{"formula": "Mo", "sg": "#229", "case": "(0 0 1)-oriented surface, t_film = 7.8 Å", "xc": "WC", "electronic density of states near the Fermi level (within about 0.2 eV) [states/eV per atom]": 1.391}
{"formula": "PbBi", "sg": "P4/mmm", "case": "(110) surface, 12.5 Å film", "xc": "GGA-PBE", "remark": "doubtful", "electronic density of states near the Fermi level (within about 0.2 eV) [states/eV per atom]": 0.598}
{"formula": "MnP-type NiSi", "case": "(0 0 1)-oriented surface, t_film = 11.2 Å", "xc": "revPBE", "electronic density of states near the Fermi level (within about 0.2 eV) [states/eV per atom]": 0.398}
{"formula": "CdI2-type FeBr2", "sg": "#164", "xc": "r²SCAN+rVV10", "electronic density of states near the Fermi level (within about 0.2 eV) [states/eV per atom]": 0.812, "avg. Fermi velocity v_F [10⁵ m/s]": 1.591, "near-E_F spin polarization [%]": -100, "maximum site-projected spin moment [μ_B]": 3.577, "measured": "ordered moment 3.9 μB (for Fe)"}
{"formula": "BaPtZnGa", "sg": "#160", "case": "(11-20)-oriented surface, t_film = 8.8 Å", "xc": "LDA", "electronic density of states near the Fermi level (within about 0.2 eV) [states/eV per atom]": 0.640}
{"formula": "HfTiN", "sg": "#31", "case": "(1 0 0)-oriented surface, t_film = 7.9 Å", "xc": "GGA-PBE", "electronic density of states near the Fermi level (within about 0.2 eV) [states/eV per atom]": 0.845}
{"formula": "Co", "case": "(110) surface slab, thickness ≈ 9 Å, Pd substituted for the outermost Co", "xc": "LDA", "electronic density of states near the Fermi level (within about 0.2 eV) [states/eV per atom]": 1.172, "near-E_F spin polarization [%]": -60.68, "maximum site-projected spin moment [μ_B]": 1.734}
{"formula": "TiPBr", "sg": "#59", "case": "two-dimensional crystal, 2-layer", "xc": "LDA (VWN)", "electronic density of states near the Fermi level (within about 0.2 eV) [states/eV per atom]": 0.215}